First-principles data

Substitutional Mg on the In site in monoclinic barium indium oxide (space group C2/m, monoclinic) (substituted fraction x = 1/8) was studied in HSE06, where its computed widest gap near the Fermi level equals 1.693 eV, its computed gap between filled and empty levels equals 1.693 eV, its net spin moment of the cell equals 1 μB and its largest spin moment on one atom equals 0.800 μB. Experiment gives Ba2In2O5 (Ima2) an optical gap of 2.94 eV (at an unstated temperature, by diffuse reflectance spectroscopy, on a polycrystal).
Within BLYP, trigonal Mg₃RhPt₂ (space group P3̄m1, trigonal) is found to have a density of states within about 0.4 eV of the Fermi level of 0.240 states/eV per atom.
A (112̄0)-oriented surface of rhombohedral La₂FePdO₆ (space group R3̄, rhombohedral) (t_film = 11.3 Å) was studied in PBEsol (remark: not the ground state), where its ionization energy equals 4.96 eV.
Within TASK, an isolated sheet of monoclinic MnSnSe₄ (space group P2/m, monoclinic) (2-layer) is found to have a magnetic moment of 0.50 μB per atom.